Computed values

With SevenNet-0 (machine-learned potential), we obtain for Sc3InO6 (space group Pm) a bulk elastic modulus of 151 GPa.

Calculations on SnLi2CSiO7 (space group P21/m) with DFT-PBEsol yield a mean atomic volume of 11.8 Å³/atom.

Calculations on Si6Ge5C (space group Cm) (applied [001]–[010] shear of +5.4%) with DFT (r2SCAN) yield an energy difference ΔE with respect to the unstrained lattice of 13.53 meV/atom and a shear stress τ of 4.210 GPa.

With SevenNet-0 (machine-learned potential), we obtain for LiBaBi (space group P-62m) a formation energy from the elements of -0.81 eV atom⁻¹.

With PBE+D3(BJ), we obtain for ordered AlP0.25As0.75 (space group I-42m) a formation energy from the elements of -0.48 eV atom⁻¹.

With DFT (r2SCAN), we obtain for ordered W0.5Mo0.5N (space group Pmm2) (ε_biax = -3% in the (100) plane, all other strains zero) a DOS near EF (about ±0.2 eV) of 0.473 states/eV per atom, an energy difference ΔE with respect to the unstrained lattice of 57.55 meV/atom and a mean in-plane normal stress in the tension-positive convention of -32.61 GPa.

With BLYP, we obtain for cubic perovskite PbSnO3 (space group Pm-3m) (at 9 GPa) (remark: doubtful) a hole eff. mass (directional harmonic avg.) of 1.496 mₑ.

With r2SCAN+D3(BJ), we obtain for GaCuSe2 (space group Pmn21) (remark: doubtful: it includes the strain energy of another functional's geometry) a total energy with respect to the I-42d-ordered phase of 68.21 meV/atom.

With DFT-PBE, we obtain for NaCl-type MgTe (initially in the B1 phase) (remark: doubtful: it includes the strain energy of another functional's geometry) a total energy per atom referenced to the zinc-blende (B3) structure of 64.99 meV/atom.

With DFT (r2SCAN), we obtain for ordered AlAs0.5Sb0.5 (space group R3m) (+2% strain applied along the [11-20] axis) a minimum optical phonon frequency ω_min at the Γ point (imaginary modes negative) of 63.83 cm⁻¹.

Calculations on ordered Mg0.75Zn0.25O (space group Imm2) (+1% strain applied along the [100] axis) with DFT-PBE yield a me* of 0.31 mₑ.

Calculations on ordered W0.5Mo0.5S2 (space group P-6m2) with DFT-PBE (remark: doubtful: it includes the strain energy of another functional's geometry) yield a formation energy from the elements of -0.84 eV atom⁻¹.

With MACE-MPA-0 (machine-learned potential), we obtain for AlGa2N2Sb (space group P3m1) a bulk elastic modulus of 62 GPa.

Calculations on TiTaWN3 (space group Pm) with DFT-PBEsol yield a DOS near EF (about ±0.4 eV) of 0.209 states/eV per atom.

With PET-OMAD-S (machine-learned potential), we obtain for zinc-blende CdS (space group F-43m) (-0.5% biaxial strain in the (110) plane) a mean atomic volume of 24.6 Å³/atom. Measurements on unstrained CdS (F-43m) find a volume of 24.81 Å³/atom (diffraction).

Calculations on Mn3Pt3Fe2 (space group P4mm) with MACE-MPA-0 (machine-learned potential) yield a minimum optical phonon frequency ω_min at the Γ point (imaginary modes negative) of 82.94 cm⁻¹.

With PET-MAD-S 1.6 (machine-learned potential), we obtain for V4HfC3 (space group P63/mmc) (+2% [0001] uniaxial strain, lateral dimensions fixed) an energy difference ΔE with respect to the unstrained lattice of 4.780 meV/atom and an axial stress under uniaxial loading (tensile positive) of 6.677 GPa.

With RPBE, we obtain for Mn3Sn (space group P63/mmc) (spins ferromagnetic) a net magnetization of 1.26 Bohr magnetons per atom.

With PET-OMAD-S (machine-learned potential), we obtain for a freestanding sheet of SnCuO2 (under an in-plane biaxial strain of +1.5%) (remark: without LO-TO splitting) a highest phonon wavenumber at q = 0 (without LO–TO splitting) of 515 cm⁻¹.

With DFT (LDA), we obtain for Zr2PbBaO6 (space group Pmm2) (+0.5% strain applied along the [010] axis) a calculated lowest direct bandgap of 3.430 eV.

With PBE0@PBE, we obtain for NbRbO3 (space group Pm-3m) a calculated energy gap of 4.01 eV.

Calculations on AlSc5N6 (space group C2/m) (+1% strain applied along the [100] axis) with SevenNet-0+D3(BJ) (machine-learned potential) yield an energy difference ΔE with respect to the unstrained lattice of 1.028 meV/atom and an axial stress under uniaxial loading (tensile positive) of 3.080 GPa.

With DFT-PBE, we obtain for ordered Hf0.25Zr0.5Ti0.25Se2 (space group I-42m) a mean atomic volume of 24.0 Å³/atom.

Calculations on SnCuAg2 (space group Pmm2) (-1% strain applied along the [010] axis) with PW91 yield a DOS near EF (about ±0.2 eV) of 0.261 states/eV per atom.

Calculations on Y4AsO4Cl (space group P2/m) (+0.5% strain applied along the [010] axis) with DFT-PBE yield a calculated energy gap of 0.97 eV.

With PET-OMat-S (machine-learned potential), we obtain for NiPdPtFe (space group Pmmm) (-2.4% (010) biaxial strain) an energy difference ΔE with respect to the unstrained lattice of 7.405 meV/atom and a mean in-plane normal stress in the tension-positive convention of -3.390 GPa.

With PET-MAD-S 1.6 (machine-learned potential), we obtain for SnSe (space group P63/mmc) (remark: doubtful: it includes the strain energy of another functional's geometry) a formation energy from the elements of -0.36 eV atom⁻¹. In the lab, SnSe (Pnma) shows a formation enthalpy of -21.7 kcal/mol (298 K, hot-zone calorimetry).

Calculations on AlCrTaC (space group P63mc) with DFT-PBEsol yield a formation energy from the elements of -0.35 eV atom⁻¹.

Calculations on wurtzite AlAs (in the GaAs lattice) with DFT-PBE yield an average nearest-neighbor distance of 2.494 Å and an Al-site bond length averaged over the 4 nearest neighbours of 2.497 Å.

With LDA (VWN), we obtain for CoMo3 (space group P4/mmm) (in the Fe3Co lattice) a DOS near EF (about ±0.2 eV) of 1.196 states/eV per atom, a ⟨vF⟩ of 3.750 10⁵ m/s, a spin polarisation near the Fermi level of -8.93 % and a highest spin magnetic moment among all atomic sites of 0.598 μ_B.

With HSE06@PBE, we obtain for alpha-cristobalite SiO2 (space group P41212) a calculated energy gap of 7.53 eV. As measured, SiO2 (hexagonal, P3121) has a band gap of 8.9 eV (direct).

Calculations on baddeleyite-type TiO2 (space group P21/c) with DFT-PBE yield a Ti-site bond length averaged over the 7 nearest neighbours of 2.046 Å.